silicon dioxide (SiO2) in #46, at 16 GPa by DFT-PBEsol => average volume per atom 10.9 Å3/atom [measured: SiO2 (P3221) at ambient pressure: volume 12.55 Å³/atom (diffraction)]
Ni in Cmcm by DFT-PBEsol => average volume per atom 10.9 Å3/atom [measured: Ni (Fm-3m): volume 10.94 Å³/atom (293 K, diffraction)]
Tl2Ba2CuO6 in Cmce, -2.4% biaxial strain in the (001) plane by PET-MAD-S 1.6 (machine-learned potential) => average volume per atom 15.5 Å3/atom [measured: unstrained Tl2Ba2CuO6 (Cmce): volume 15.87 Å³/atom (diffraction)]
WNb in #65, at 9 GPa by DFT-PBEsol => average volume per atom 15.9 Å3/atom
CrWS2Se2 in #156, (0001) in-plane biaxial strain of -3%, no out-of-plane cell relaxation by DFT-HSE06 => computed bandgap energy 0.96 eV
Zr2BaSrO6 in #123 by GW (G0W0 from PBE) => computed Eg (direct) 4.959 eV
SiMo4Ge7 in #6, biaxially strained by -0.5% in the (001) plane by PET-OMAD-S (machine-learned potential) => energy difference ΔE with respect to the unstrained lattice 0.847 meV/atom, mean in-plane stress σ∥ (positive = tensile) -1.794 GPa
eta-Zn2Mg in #194 by DFT (LDA) (remark: doubtful) => D(E) averaged from about 0.4 eV below to about 0.4 eV above EF 0.281 states/eV per atom
wurtzite cadmium(II) oxide in #186 by HSE06+D3(BJ) => computed Eg (direct) 1.119 eV [measured: CdO (Fm-3m): smallest direct gap 2.2 eV]
Sr2ZrTiO6 in Pmm2 by vdW-DF-C09 => computed Eg (direct) 2.898 eV
MoWO6 in #4 by SevenNet-0 (machine-learned potential) => average volume per atom 14.5 Å3/atom
elemental iron (Fe) in #225 by TPSS => D(E) averaged from about 0.2 eV below to about 0.2 eV above EF 1.536 states/eV per atom, Fermi velocity averaged over the Fermi surface 3.912 10⁵ m/s
MoCrN2 in #187 by MACE-MPA-0 (machine-learned potential) (remark: not the ground state) => lowest ω_opt(Γ) (< 0 if imaginary) 88.30 cm⁻¹
Sn3HfO8 in #21, biaxially strained by -2.25% in the (001) plane by mBJ => average electron effective mass 0.43 m_0
MoSnSe4 in #10 by SCAN => D(E) averaged from about 0.2 eV below to about 0.2 eV above EF 0.513 states/eV per atom
Nb2MoRu9 in P4/mmm by DFT-PBEsol => average volume per atom 14.2 Å3/atom